We ran DFT-r2SCAN on ErIr2In (space group Fm-3m) and found that its volume per atom is 17.8 Å3/atom. When As2CoCr2Fe (space group I-42d) is calculated with DFT-r2SCAN, the largest atomic magnetic moment is 2.79 Bohr magnetons, the magnetisation μ0M is 0.40 T and the absolute DOS spin polarization at EF is 91 %. When RbGe2Cl5 (space group Ama2) is calculated with DFT-HSE06, the calculated bandgap is 3.71 eV. We ran r²SCAN+rVV10 on AlCl6Mo (space group P-31m) and found that its density is 3.08 g cm⁻³, its formation energy with respect to competing phases is 2 meV/atom and its cohesive energy is 3.76 eV/atom. We ran optB86b-vdW on F7HgSn (space group P1) (remark: the magnetic order is undecided) and found that its largest atomic magnetic moment is 0.26 Bohr magnetons, its magnetisation μ0M is 0.09 T and its energy of the lowest non-ferromagnetic order relative to the ferromagnetic state is 0.8 meV per magnetic atom. When RbMn2ScTe4 (space group Fmm2) is calculated with r²SCAN+rVV10, the density is 3.47 g cm⁻³, the formation energy with respect to competing phases is 198 meV/atom and the cohesive energy is 3.59 eV/atom. When AsCrTi (space group P-62m) is calculated with DFT-r2SCAN, the magnetic moment is 0.70 μB/atom. We ran DFT-r2SCAN on tapiolite-(Mn) (MnO6Ta2) and found that its magnetic moment is 0.00 μB/atom. We ran G0W0 from r²SCAN on Br4SeW (space group I4) and found that its minimum direct band gap Eg (G0W0 on r2SCAN) is 2.68 eV and its G₀W₀/r²SCAN gap difference Eg(direct) − Eg(fundamental) is 0.12 eV. Measurements on BF4Li (P3121) find a volume of 12.67 Å³/atom (200 K, diffraction). We ran DFT-HSE06 on BF4Li (space group I41/a) and found that its volume per atom is 12.3 Å3/atom. When ZnMnS2 (space group Pmc21) is calculated with DFT-HSE06, the calculated minimum direct band gap is 3.60 eV. We ran r²SCAN+U on FeVO3(OH) (space group Cc) and found that its calculated bandgap is 1.27 eV. When GeI2La2 (space group P-3m1) is calculated with DFT-HSE06, the calculated minimum direct band gap is 0.77 eV. We ran DFT-r2SCAN on Ge7Sc16Si6 (space group P2/m) (remark: the magnetic order is undecided) and found that its magnetic moment is 0.14 μB/atom. When InLiS2 (space group Pna21) is calculated with an optimally tuned hybrid (PBE-based), the SR exact-exchange weight from optimal tuning is 31.3 % and the Wannier function spread (tuning orbital) is 1.91 Å². We ran r²SCAN+rVV10 on F6GaNa3 (space group R-3) and found that its magnetic moment is 0.00 μB/atom. When Be2F8HgTl2 (space group R-3m) is calculated with DFT-HSE06, the calculated minimum direct band gap is 3.93 eV. We ran r²SCAN+U on C2MgMnO6 (space group P2/c) and found that its volume per atom is 9.8 Å3/atom. We ran r²SCAN+rVV10 on Br8CaGe3 (space group R-3m) and found that its magnetic moment is 0.00 μB/atom. As measured, Cl4Ti (P21/c) has a volume of 29.62 Å³/atom (150 K, diffraction). We ran DFT-PBE on Cl4Ti (space group I-42m) (non-spin-polarized) and found that its volume per atom is 42.3 Å3/atom. When Mn4O26Pd9 (space group P2/m) is calculated with r²SCAN+U, the density is 5.89 g cm⁻³ and the formation energy with respect to competing phases is 45 meV/atom. We ran r²SCAN+U on CoGeH2O4 (space group Fdd2) and found that its largest atomic magnetic moment is 2.60 Bohr magnetons, its magnetisation μ0M is 0.00 T and its energy of the lowest non-ferromagnetic order relative to the ferromagnetic state is -10 meV per magnetic atom. When chrisstanleyite Ag2Pd3Se4 is calculated with r²SCAN+rVV10, the magnetic moment is 0.00 μB/atom. We ran r²SCAN+rVV10 on AgCl3K2 (space group P63/mmc) and found that its volume per atom is 29.0 Å3/atom.